Simulation summary

According to DFT (r2SCAN), the cerium yttrium sulfide CeYS<sub>2</sub> [R-3m] has a volume of 22.7 Å³/atom.
At the DFT (r2SCAN) level, TmFe2B2 [I4/mmm, #139] shows a volume of 11.2 Å³/atom.
At the DFT (r2SCAN) level, the Nb-Fe-Ni compound NbFe<sub>2</sub>Ni [P4/mmm] shows a volume of 12.6 Å³/atom.
At the DFT (r2SCAN) level, the copper chromium vanadium sulfide CuCrVS<sub>4</sub> [Imma] shows a volume of 17.1 Å³/atom.
At the DFT (r2SCAN) level, the silver zinc fluoride AgZnF<sub>6</sub> [R-3] shows a volume of 12.8 Å³/atom.
According to r2SCAN+rVV10, the lithium thallium lanthanum bromide Li<sub>2</sub>TlLaBr<sub>6</sub> [R3] has a volume of 29.3 Å³/atom.
At the r2SCAN+rVV10 level, the cesium antimonide Cs<sub>3</sub>Sb [P6<sub>3</sub>/mmc] shows a volume of 53.8 Å³/atom.
According to DFT (r2SCAN), the yttrium gallium sulfide Y<sub>3</sub>GaS<sub>2</sub> [Immm] has a volume of 22.7 Å³/atom.
According to r2SCAN+rVV10, La<sub>6</sub>Ge<sub>2</sub>PN [P2<sub>1</sub>/c] has a volume of 28.0 Å³/atom.
At the DFT (r2SCAN) level, the rhodium vanadium germanide Rh<sub>2</sub>VGe [Pmmn] shows a volume of 13.7 Å³/atom.
At the DFT (r2SCAN) level, the barium gold aluminum germanide Ba<sub>2</sub>Au<sub>3</sub>Al<sub>4</sub>Ge [P-4m2] shows a volume of 22.6 Å³/atom.
According to DFT (r2SCAN), RhSbO<sub>4</sub> [Pnc2] has a volume of 11.0 Å³/atom.
At the r2SCAN+rVV10 level, the sodium europium bromide Na<sub>3</sub>EuBr<sub>6</sub> [R3] shows a volume of 30.6 Å³/atom.
According to DFT (r2SCAN), the lanthanum europium palladium arsenide LaEuPd<sub>2</sub>As<sub>2</sub> [P-3m1] has a volume of 22.3 Å³/atom.
At the r2SCAN+rVV10 level, the indium aluminum sulfide InAlS<sub>2</sub> [C2/c] shows a volume of 23.8 Å³/atom.
According to DFT (r2SCAN), Li2HfZrPt2Ga2 [P-4m2] has a volume of 15.6 Å³/atom.
At the DFT (r2SCAN) level, the cesium potassium copper fluoride Cs<sub>2</sub>KCu<sub>2</sub>F<sub>7</sub> [I4/mmm] shows a volume of 16.3 Å³/atom.
At the DFT (r2SCAN) level, the rubidium sodium rhenium hydride RbNaReH<sub>9</sub> [Pnma] shows a volume of 11.0 Å³/atom.
According to DFT (r2SCAN), Ca4Pt4Ge3 [C2/c] has a volume of 20.5 Å³/atom.
At the DFT (r2SCAN) level, ScPd2Zn [Fm-3m] shows a volume of 15.8 Å³/atom.
According to DFT (r2SCAN), the Mg-Zr-Sn compound Mg<sub>14</sub>ZrSn [Amm2] has a volume of 22.4 Å³/atom.
At the DFT (r2SCAN) level, the lithium copper fluoride LiCu<sub>2</sub>F<sub>4</sub> [P2<sub>1</sub>/m] shows a volume of 11.1 Å³/atom.
Experiment gives InPH4O6 (Pbca) a volume of 9.69 Å³/atom (diffraction). According to DFT (r2SCAN), InPO<sub>4</sub>·2H<sub>2</sub>O [P2<sub>1</sub>/c] has a volume of 10.3 Å³/atom.
At the DFT (r2SCAN) level, the Sc-Mn-Pt compound ScMnPt<sub>6</sub> [P4/mmm] shows a volume of 15.4 Å³/atom.
At the r2SCAN+rVV10 level, BaSr<sub>2</sub>Po<sub>3</sub> [P-3m1] shows a volume of 41.5 Å³/atom.
At the DFT (r2SCAN) level, HfPd9In2 [P4/mmm] shows a volume of 15.9 Å³/atom.
According to DFT (r2SCAN), the Mg-Ir-In compound MgIr<sub>2</sub>In<sub>2</sub> [Immm] has a volume of 18.1 Å³/atom.
At the r2SCAN+rVV10 level, Ba3In2As4 [Pnnm] shows a volume of 32.2 Å³/atom.
According to DFT (r2SCAN), the lanthanum platinum aluminum silicide La<sub>2</sub>Pt<sub>4</sub>Al<sub>3</sub>Si [P-4m2] has a volume of 19.2 Å³/atom.
At the r2SCAN+U level, LiVO(CO<sub>3</sub>) [P2<sub>1</sub>/c] shows a volume of 9.5 Å³/atom.
According to r2SCAN+rVV10, C<sub>13</sub>H<sub>10</sub>BrNO<sub>2</sub> [P-1] has a volume of 10.3 Å³/atom.
At the DFT (r2SCAN) level, the lanthanum magnesium arsenide La<sub>6</sub>Mg<sub>23</sub>As [Fm-3m] shows a volume of 26.2 Å³/atom.